First-principles data

L12-ordered PtFe3 / GGA-PBEsol / volume: 12 Å³/atom; vs lab value: volume 12.97 Å³/atom (diffraction)